Formula  Space group  System  Method  Remark  Result  experimental value
Ca2Mn2N  P4/mmm  +1% biaxial strain in the (001) plane, other dimensions held  DFT-PBE  -  density of electronic states g(E) within roughly 0.4 eV on either side of the Fermi level 0.817 states/eV per atom; elastic strain energy 1.437 meV/atom; average in-plane normal stress (+ tensile, − compressive) 1.085 GPa  -
InGa3Al2Sb6  #8  -  DFT-PBE  -  density ρ 4.925 g/cm3; mean NN distance 2.703 Å; lattice parameter a 23.11 Å; b 4.452 Å; lattice parameter c 7.705 Å; cell angle beta (conventional cell) 109.4 °  -
SrFe2P4O14  #2  +3% biaxial strain in the (001) plane, other dimensions held  vdW-DF-cx  not the ground state  maximum local spin moment 4.093 Bohr magnetons  -
Br2Cl3F3  Cm  -3.6% uniaxial strain along [010]  DFT (LDA)  doubtful: it relaxed to a cell whose proportions differ from the given one's by over 8%  mh* (harmonic average over directions) 2.483 m₀; elastic strain energy 2.232 meV/atom; applied uniaxial stress (σ > 0 for tension) -1.077 GPa  -
In2GaAl2P5  #160  -  DFT-r2SCAN  without LO-TO splitting  highest phonon wavenumber at q = 0 (without LO–TO splitting) 460 1/cm  -
molybdenum diboride  #194  +1.5% uniaxial strain along [1-100]  DFT-r2SCAN  -  atomic volume 9.2 Å3/atom  unstrained MoB2 (P6/mmm): volume = 8.36 Å³/atom (diffraction)
PbSi4Ge5  #119  +2% biaxial strain in the (001) plane  PBEsol+SOC  -  density of electronic states g(E) within roughly 0.2 eV on either side of the Fermi level 0.062 states/eV per atom  -
SnGeO2  #8  -  rev-vdW-DF2  -  lattice parameter a 4.949 Å; b 4.592 Å; lattice parameter c 11.66 Å; density ρ 5.599 g/cm3; mean NN distance 2.055 Å; cell angle beta (conventional cell) 91.50 °  -